Simulation summary

NaCaBN₂ [Cmcm, No. 63] / HSE06 / volume: 14 Å³ per atom
Ba2Cd3Al [Pmc21] / r²SCAN+rVV10 / volume: 30 Å³ per atom
RhPtB [Fdd2, No. 43] / r²SCAN / volume: 12 Å³ per atom
NaLa3Fe4O12 [I4/mmm] / r²SCAN / volume: 11 Å³ per atom
MnMoF6 [R-3] / r²SCAN / volume: 14 Å³ per atom
Lu₇Sc₅O₁₈ [Pm, No. 6] / HSE06 / volume: 12 Å³ per atom
Li7VN4 [P-43m] / r²SCAN / volume: 9 Å³ per atom [experiment: Li7VN4 (P42/nmc): volume = 9.29 Å³/atom (diffraction)]
theta-alumina / r²SCAN / volume: 9 Å³ per atom [experiment: volume = 9.37 Å³/atom (diffraction)]
La2CuScS5 [Cmc21], no spin / PBE / volume: 21 Å³ per atom
α-NaAlO2 [R-3m] / r²SCANh / volume: 9 Å³ per atom
PtScN [P4/nmm, No. 129] / r²SCAN / volume: 13 Å³ per atom
KLiGeF₆ [F4̄3m, No. 216] / r²SCAN / volume: 13 Å³ per atom
Rb₂K₂NiH₄ [I4/mmm, No. 139] / r²SCAN+rVV10 / volume: 22 Å³ per atom
SrTiF₄ [I4₁/amd, No. 141] / r²SCAN / volume: 14 Å³ per atom
BeB₂O₄ [Pna2₁, No. 33] / r²SCAN / volume: 7 Å³ per atom
VMnSb [P6̄2m, No. 189] / r²SCAN / volume: 19 Å³ per atom
manganese nickel nitride [P4/nmm, No. 129] / r²SCAN+rVV10 / volume: 11 Å³ per atom [experiment: Mn3NiN (Pm-3m): volume = 11.74 Å³/atom (diffraction)]
stannite copper cadmium tin selenide [I4̄2m, No. 121] / PBE / volume: 25 Å³ per atom [experiment: volume = 24.26 Å³/atom (diffraction)]
CeNiGeN [P4/nmm, No. 129] / r²SCAN / volume: 15 Å³ per atom
B₈Se₁₂S₃I₆ [P6̄c2, No. 188] / r²SCAN+rVV10 / volume: 30 Å³ per atom
NaCrF₃ perovskite / r²SCAN+rVV10 / volume: 12 Å³ per atom
CsMoCl₃ [C2/c, No. 15] / r²SCAN+U+rVV10 / volume: 30 Å³ per atom
Li₂BaGeSe₄ [I4̄2m, No. 121], non-spin-polarized / PBE / volume: 26 Å³ per atom
RbK2AlF6 [Fm-3m] / HSE06 / volume: 17 Å³ per atom